DFT results

## yttrium indium nitride YIn$_{4}$N$_{5}$ (No. 87), biaxially strained by +1.5% in the (001) plane
PBEsol results
CBM effective mass: 0.10 m_e

## InAl2AsSb2 (Cm)
MACE-MPA-0 (machine-learned potential) results
average volume per atom: 29.3 A^3/atom

## RbNiCl$_{3}$ (rubidium nickel trichloride) (No. 194), uniaxial [0001] strain of -1%
PBEsol results
maximum atom-resolved spin moment: 1.420 μ_B
observed: unstrained RbNiCl3 (P63/mmc): ordered moment = 1.3 μB (for Ni, neutron diffraction)

## SbNbTe$_{4}$, ultrathin sheet, in-plane uniaxial ε = +2%, ⊥ shortest lattice translation
PBEsol results
cell parameter a: 3.654 angstrom
b-axis length: 6.298 angstrom
average nearest-neighbor distance: 2.860 angstrom
vertical height h between the lowest and highest atoms: 4.729 angstrom
d$_{min}$(Sb–first shell): 2.942 angstrom
maximum first-shell Sb–neighbour separation r$_{max}$: 3.302 angstrom

## Ga$_{5}$P$_{4}$As (No. 160)
PET-OMAD-S (machine-learned potential) results
lowest zone-center optical phonon frequency (negative if imaginary): 48.41 cm-1

## In2GaAl2Sb5 (R3m)
PET-MAD-S 1.6 (machine-learned potential) results
average volume per atom: 31.5 A^3/atom

## LiSbOSe (R3m)
PBEsol results
CBM effective mass: 0.37 m_e

## AlInAs2 (P-3m1)
PBEsol results
N(E) within ~0.2 eV of E$_{F}$: 0.452 states/eV per atom

## PbGeAs$_{2}$ (No. 160)
LDA results
remark: without LO-TO splitting
top zone-centre optical mode: 299 cm-1

## Hf-Pd compound Hf$_{2}$Pd (No. 139)
PBEsol results
N(E) within ~0.2 eV of E$_{F}$: 0.594 states/eV per atom
average Fermi velocity: 4.842 10⁵ m/s
ħω_p (directional average): 4.772 eV
in-plane Drude plasma frequency: 4.817 eV
Drude plasma energy ħω_p along the c axis: 4.681 eV
product of resistivity and electron mean free path, averaged over directions: 12.10 10⁻¹⁶ Ω m²

## LaPbAlNbO$_{6}$ (No. 216)
r2SCAN results
N(E) within ~0.2 eV of E$_{F}$: 0.535 states/eV per atom

## η′-Cu$_{6}$Sn$_{5}$, biaxially strained by +2% in the (001) plane
PBEsol results
average volume per atom: 17.8 A^3/atom
observed: unstrained Cu6Sn5 (C2/c): volume = 17.78 Å³/atom (diffraction)